DFT results

formula	space group	case	theory	remark	result	measured
stishovite (SiO2)	P42/mnm	-	PET-OMAD-S (machine-learned potential)	-	bulk modulus 281 GPa	bulk modulus = 316 GPa (stishovite, adiabatic)
Na8SO3	Pm-3m	-	DFT (PBE)	-	mean high-frequency relative permittivity 3.441; long-wavelength index of refraction (isotropic average) 1.855; optical birefringence (extraordinary minus ordinary) 0.000	-
CdAs2O6	P-31m	+1.5% uniaxial strain along [0001]	DFT (PBEsol)	-	calculated band gap 2.1 eV	-
NaNCO	R3m	+1.5% (0001) biaxial strain	DFT (r2SCAN)	-	calculated smallest direct gap 5.159 eV	-
H2CdO2	P-3m1	+2% biaxial strain in the (0001) plane, other dimensions held	PET-OMAD-S+D3(BJ) (machine-learned potential)	-	strain energy 3.928 meV atom⁻¹; half-trace of the in-plane stress tensor (compression negative) 3.186 GPa	-
PbSnTe₂	R3̄m	-	DFT (PBEsol)	-	elastic stiffness constant C33 67.88 GPa; elastic stiffness constant C44 48.27 GPa; Poisson's ratio νH in the Hill approximation 0.236; polycrystalline longitudinal elastic wave velocity vl 3.372 km s⁻¹; isotropic aggregate VS 1.982 km s⁻¹; Debye temperature (elastic) 205.4 K	Pb0.50Sn0.50Te (alloy, NaCl structure, Fm-3m): Debye temperature = 181.7 K (from elastic constants, from room-temperature elastic constants)
D022-TiGa₃	-	-	DFT (PBEsol)	-	cell parameter a 3.745 angstrom; length of lattice vector c 8.677 angstrom; D_calc 7.014 g/cm^3; mean NN distance 2.648 angstrom	a = 3.789, c = 8.734 Å (D022)
rock-salt SrTe	Fm-3m	-3% uniaxial strain along [001], other dimensions held	DFT (PBEsol)	-	strain energy 10.15 meV atom⁻¹; tension-positive uniaxial stress -3.146 GPa	-
hexagonal niobium diboride	-	-0.5% uniaxial deformation along [0001]	DFT (r2SCAN)	-	ab-plane electron-phonon resistivity at 300 K 9.745 uOhm cm; c-axis ρe-ph at 300 K 9.433 uOhm cm; electron-phonon mass enhancement parameter λ 0.788; mean free path le of conduction electrons at 300 K 6.895 nm	unstrained NbB2 (P6/mmm): resistivity = 12 μΩ cm (298 K, probably sintered sample), electron–phonon coupling constant = 0.36 (polycrystal, by McMillan's formula, McMillan formula from calorimetric Tc and Debye temperature); unstrained NbB2 (hexagonal, P6/mmm): resistivity = 32 μΩ cm
VZr₂N₃	P3̄m1	-	DFT (PBEsol)	doubtful	volume 11 Å³ per atom	-
ordered Zr₀.₅Ti₀.₅N	P4/mmm	superlattice with a 1 + 1 repeat	DFT (PBEsol)	-	volume 11 Å³ per atom	-
HfZrV2N4	P4/mmm	-	MACE-MPA-0 (machine-learned potential)	-	formation energy per atom -1.3 eV atom⁻¹	-